[r2SCAN+rVV10] GeO2 (C2/m, no. 12), (001) surface, film thickness 6.0 Å: computed band gap = 3.51 eV [experiment: bulk GeO2 (rutile, P42/mnm): band gap = 4.68 eV (10 K, optical absorption)]
[r2SCAN] TiSiC2 (P-4m2, no. 115), Va_Si^0, 32-atom cell, μi = μi(pure element): defect formation energy = 7.59 eV
[HSE06] PdZn7 (Fm-3m, no. 225), Al_Zn (next to 12 Zn), 1-in-28 replacement (remark: doubtful): substitution energy E_sub = 0.25 eV
[r2SCAN+rVV10] Sc3Ge2 (R-3, no. 148), Va_Sc^0 (13-fold site), 30-atom host supercell: DOS near EF (about ±0.4 eV) = 0.544 states/eV per atom
[r2SCAN+D3(BJ)] SrPd2InSi (P4/nmm, no. 129), Va_Sr^0, 30-atom host supercell: DOS near EF (about ±0.4 eV) = 0.483 states/eV per atom
[r2SCAN] ScAuAg, (110) slab, approximately 7 Å thick, with Pd on the outermost Ag sites: workfunction = 3.89 eV
[PET-OMat-S (machine-learned potential)] Ti2Ag (I4/mmm, no. 139), Zn_Ti, 1-in-18 replacement: substitution energy E_sub = 0.17 eV
[r2SCAN] Rb4BeP2 (R-3m, no. 166), (11-20) surface, film thickness 11.5 Å: electron affinity χ = 1.55 eV
[r2SCAN+rVV10] VRh6Ga (P4/mmm, no. 123), Ni_Rh (next to 8 Rh and 4 V), 1-in-24 replacement: DOS near EF (about ±0.4 eV) = 0.810 states/eV per atom
[r2SCAN-L] Sc2RuCo (P4/mmm, no. 123), (110) surface, film thickness 11.1 Å (remark: doubtful: it includes the strain energy of another functional's geometry): surface energy γ = 1.92 J/m^2
[r2SCAN] Mg8PdAu2 (Immm), Zn substituting for Mg (next to 2 Au, 8 Mg and 2 Pd), 1 in 32: DOS near EF (about ±0.4 eV) = 0.315 states/eV per atom
[PBEsol] BaCuBSe3 (C2/m, no. 12), (100) surface, film thickness 15.4 Å: mean NN distance = 2.224 Å, separation of the film's two opposite outermost atomic planes = 15.10 Å, min. internuclear distance = 1.895 Å